Simulation summary

According to r2SCAN, Mo$_8$B$_3$ [P4] has an atomic volume of 13.0 Å³/atom.
According to r2SCAN+rVV10, ZrNb5 [P-3m1] has an atomic volume of 18.6 Å³/atom.
According to r2SCAN, MgBi$_2$Lu$_6$NaTe$_6$ [P3m1] has an atomic volume of 29.5 Å³/atom.
According to r2SCANh, CuGaSi2AsP3 [P1] has an atomic volume of 18.9 Å³/atom.
At the r2SCAN level, Mn$_9$Sc$_2$Ho [R$\bar{3}$m] shows an atomic volume of 17.1 Å³/atom.
At the r2SCAN level, Nb$_4$Ti$_5$Al$_2$Li$_4$O$_{25}$ [P1] (spin-restricted) shows an atomic volume of 11.6 Å³/atom.
According to r2SCAN, LaTe [P-6m2] has an atomic volume of 34.9 Å³/atom. In the lab, LaTe (Fm-3m) shows a volume of 33.11 Å³/atom (diffraction).
According to r2SCAN, La4Mg [I4/mmm] has an atomic volume of 35.8 Å³/atom.
At the r2SCAN+rVV10 level, magnesium germanium arsenide (MgGeAs$_2$) [I$\bar{4}$2d] shows an atomic volume of 24.4 Å³/atom.
At the r2SCAN level, ditantalum nitride (Ta$_2$N) [Pnnm] shows an atomic volume of 13.2 Å³/atom.
According to r2SCAN+U, V$_4$HfMg$_{12}$O$_{18}$ [P2/m] has an atomic volume of 9.8 Å³/atom.
At the r2SCAN level, Nb$_{13}$Ta$_6$Bi$_4$O$_{13}$ [P4mm] shows an atomic volume of 15.4 Å³/atom.
At the r2SCAN+rVV10 level, Al$_2$MgSiP$_4$ [Pmc2$_1$] shows an atomic volume of 20.6 Å³/atom.
According to r2SCAN+rVV10, CsAlC$_2$N$_4$ [Pnma] has an atomic volume of 17.1 Å³/atom.
At the r2SCAN level, AlBiBa$_2$O$_6$ [Fm$\bar{3}$m] shows an atomic volume of 13.4 Å³/atom.
At the HSE06 level, magnesium tetraboride (MgB$_4$) [Pnma] shows an atomic volume of 8.8 Å³/atom. Experimentally, MgB4 (Pnma) has a volume of 9.04 Å³/atom (diffraction).
According to r2SCAN, NiMo$_2$P$_3$ [P6$_3$/mmc] has an atomic volume of 13.7 Å³/atom.
According to PBEsol, AuPd$_2$Ba$_2$ [Cmce] has an atomic volume of 25.3 Å³/atom.
According to r2SCAN, WCs$_3$O$_3$N [P2$_1$2$_1$2$_1$] has an atomic volume of 24.9 Å³/atom.
According to r2SCAN+rVV10, SnPbSb$_2$Te$_2$ [P3m1] has an atomic volume of 32.5 Å³/atom.
According to r2SCAN, Bi2Ti2O7 [P32] has an atomic volume of 13.0 Å³/atom.
According to r2SCAN, La$_2$SrO$_4$ [Pnma] has an atomic volume of 16.7 Å³/atom.
According to r2SCAN, Si2C [Pna21] has an atomic volume of 13.1 Å³/atom.
According to r2SCAN, Hg2SeS [Cmmm] has an atomic volume of 29.3 Å³/atom.